Simulation summary

| Crystal | Space group | System | experiment | Method | Remark | Result |
|---|---|---|---|---|---|---|
| GaInSeTe | R3m, #160 | +1.5% (0001) biaxial strain | - | LDA | - | atomic volume 28.6 A^3/atom |
| SnGe2SiO8 | Pmmm | -1% uniaxial strain along [010] | - | PBE | - | cell parameter a 2.957 Å; cell length b 6.275 Å; lattice constant c 6.447 Å; crystallographic density D_x 5.830 g/cc; ⟨d_NN⟩ 1.876 Å; shortest Si–neighbor distance in the first coordination shell 1.761 Å |
| L12-ordered AgCu₃ | - | - | - | r²SCAN | - | cell parameter a 3.730 Å; crystallographic density D_x 9.554 g/cc; ⟨d_NN⟩ 2.637 Å; shortest Cu–neighbor distance in the first coordination shell 2.637 Å; distance from copper to the furthest atom in its first coordination sphere 2.637 Å |
| TiZrBa₂O₆ | P4/mmm, #123 | under 8 GPa | TiZrBa2O6 (alloy, Pm-3m) at ambient pressure: band gap = 3.3 eV (diffuse reflectance) | HSEsol | - | theoretical E_gap 3.31 eV |
| Sn₄InCuAu₂ | P2/m, #10 | - | - | r2SCAN+D3(BJ) | doubtful: it includes the strain energy of another functional's geometry | formation energy -0.02 eV atom⁻¹ |
| B1 silver fluoride | - | uniaxial strain ε = -1.2% along [001] | unstrained AgF (Fm-3m): volume = 14.89 Å³/atom (diffraction) | PET-MAD-S 1.6 (machine-learned potential) | - | atomic volume 14.9 A^3/atom |
| wurtzite zinc oxide | P6₃mc, #186 | - | bulk modulus = 143 GPa (hexagonal, polycrystal, 293 K) | PBEsol | - | B_0 147 GPa |
| WMoS4 | P-6m2 | +1% uniaxial strain along [0001] | - | PET-OMAD-S+D3(BJ) (machine-learned potential) | - | atomic volume 16.5 A^3/atom |
| PbYPS | P4/mmm, #123 | +1.2% (001) biaxial strain | - | r²SCAN | - | atomic volume 25.0 A^3/atom |
| Ga6NP3Sb2 | P3m1 | - | - | MACE-MPA-0 (machine-learned potential) | - | atomic volume 21.9 A^3/atom |
| ZrGeTi₂O₈ | P3, #143 | under 8 GPa | - | PBE | - | atomic volume 18.0 A^3/atom |
| Zn3SeTe2 | Imm2 | - | - | PBEsol | - | direction-averaged hole mass m_h (harmonic mean) 0.192 m_0; isotropic shear modulus μ (Hill approximation) 25.36 GPa; E_VRH 65.91 GPa; ν_H 0.299; polycrystalline P-wave velocity 3.962 km s⁻¹ |
| CuIr | P-6m2, #187 | +2.25% (0001) biaxial strain | - | PBEsol | - | atomic volume 13.4 A^3/atom |
| hexagonal diamond silicon | - | uniaxial strain ε = +2.4% along [0001] | unstrained Si (phase not stated): electron mass = 0.19 m_e (lowest value of the anisotropic mass) | r²SCAN | doubtful | m_e* 0.27 m_0 |
| GeBiSbTe₄ | - | sheet | - | PW91 | doubtful | E_vac − E_CBM 4.97 eV |
| beta-diplatinum silicide | - | uniaxial strain ε = +3.6% along [0001] | unstrained Pt2Si (I4/mmm): volume = 15.49 Å³/atom (diffraction) | r²SCAN | - | atomic volume 14.8 A^3/atom |
| Al₃GaN₄ | R-3m, #166 | -1.5% (11-20) biaxial strain | - | MACE-MPA-0 (machine-learned potential) | - | atomic volume 8.5 A^3/atom |
| NiCoRuSi₆ | P3m1, #156 | - | - | PBEsol | doubtful: it includes the strain energy of another functional's geometry | formation energy -0.45 eV atom⁻¹ |
| Cr3Si-type Nb₃Sb | - | -1.2% (001) biaxial strain | - | AM05 | doubtful | density of states N(E) averaged over approximately E_F ± 0.2 eV 0.451 states/eV per atom |
| TaBiBa₂O₆ | R-3, #148 | uniaxial strain ε = +1% along [0001] | - | optB88-vdW | - | atomic volume 16.2 A^3/atom |
| Ni₇IrGe₂Si₆ | Pm, #6 | - | - | PBE | - | shortest Ni–neighbor distance in the first coordination shell 2.269 Å; distance from nickel to the furthest atom in its first coordination sphere 2.880 Å |
| Sn₂SSe₃ | - | sheet | - | r²SCAN | doubtful | E_vac − E_CBM 5.16 eV |
| Mg2CdZnO4 | Pm | +1% biaxial strain in the (001) plane | - | SevenNet-l3i5 (machine-learned potential) | - | atomic volume 13.5 A^3/atom |
| zinc-blende BP | F-43m | +2.4% biaxial strain in the (110) plane | - | PBEsol | - | strain energy 17.29 meV atom⁻¹; mean in-plane stress σ_∥ (positive = tensile) 9.731 GPa |
| Cs₂FCl | R-3m, #166 | - | - | PET-MAD-S 1.6 (machine-learned potential) | - | elastic constant C44 13.75 GPa |
| alpha-cesium lead iodide | - | - | CsPbI3 (Pnma): volume = 44.51 Å³/atom (295 K, diffraction) | PBE | - | atomic volume 52.6 A^3/atom |
| WTiC2 | P-6m2 | - | - | PET-OMat-S (machine-learned potential) | - | atomic volume 12.1 A^3/atom |
| Zr₃CN₂ | P-3m1, #164 | uniaxial strain ε = +1.5% along [1-100] | - | PBEsol | - | atomic volume 12.2 A^3/atom |
| Mo₂NbTi | C2/m, #12 | under +3% shear between [001] and [010] | - | PET-OMat-S (machine-learned potential) | without LO-TO splitting | highest phonon wavenumber at q = 0 (without LO–TO splitting) 247 cm⁻¹ |
| HfPbLi₂Se₄ | Pmm2, #25 | under 3 GPa | - | PBE | - | theoretical E_gap 0.17 eV |
| BiAl₂Sb | P-4m2, #115 | - | - | PBE | - | theoretical E_gap 0.32 eV |
| VNb₃O₈ | Cmmm, #65 | uniaxial strain ε = -2% along [010] | - | r²SCAN | not the ground state | net magnetic moment μ 0.33 μB per atom |